Within PBEsol, SrLa₂S₂Se₂ (space group Cc, No. 9) is found to have a lattice parameter along the a axis of 8.826 Å, a unit-cell parameter b of 12.56 Å, a c-axis length of 7.626 Å and an angle β between the conventional lattice vectors a and c of 124.9 °.
BaSi (space group Cmcm) was studied in PBEsol, where its lattice parameter along the a axis equals 4.951 Å, its unit-cell parameter b equals 11.89 Å, its c-axis length equals 4.082 Å, its mass density equals 4.572 g cm⁻³, its mean nearest-neighbour (NN) spacing equals 2.910 Å and its shortest interatomic contact equals 2.464 Å. Measurements on it find a = 5.028, b = 11.929, c = 4.131 Å (diffraction, on the paper's own axes) and a density of 4.433 g/cm³ (X-ray).
niobium oxytrichloride (NbOCl₃) (space group P4̄2₁m, No. 113) was studied in r²SCAN+D3(BJ), where its lattice parameter along the a axis equals 10.86 Å and its c-axis length equals 3.880 Å. In experiments on it, a = 10.896, c = 3.948 Å (X-ray diffraction).
Hf₂Ni₂Sn (space group P4/mbm, No. 127) was studied in PBE, where its lattice parameter along the a axis equals 7.081 Å, its c-axis length equals 3.388 Å, its mass density equals 11.59 g cm⁻³, its mean nearest-neighbour (NN) spacing equals 2.642 Å and its average distance between Sn and its 14 nearest neighbours equals 3.076 Å.
Within r²SCAN+D3(BJ), In₂TeSe (space group P6₃mc, No. 186) is found to have a lattice parameter along the a axis of 4.172 Å, a c-axis length of 17.42 Å, a mass density of 5.517 g cm⁻³, a mean nearest-neighbour (NN) spacing of 2.742 Å and a mean interlayer distance of 8.709 Å.
B on the Zn site (site 2 of 3) in Zn$_{3}$Cd$_{2}$MgO$_{6}$ (space group P3m1, #156) (1 in 9) was studied in PBE, where its lattice parameter along the a axis equals 3.351 Å, its c-axis length equals 16.45 Å, its average bond length at the dopant site (4 nearest neighbors) equals 1.548 Å and its atomic volume change ΔΩ/Ω0 equals -3.540 %.
Within LDA, InGaN2 (space group Pmn21) is found to have a lattice parameter along the a axis of 3.314 Å, a unit-cell parameter b of 5.832 Å, a c-axis length of 5.366 Å, a mass density of 6.807 g cm⁻³, a mean nearest-neighbour (NN) spacing of 1.974 Å and an average distance between Ga and its 4 nearest neighbours of 1.960 Å.
Within PBE+D3(BJ), Sn₄S₄Se₃Te (space group P3m1, No. 156) is found to have a lattice parameter along the a axis of 3.772 Å and a c-axis length of 23.96 Å.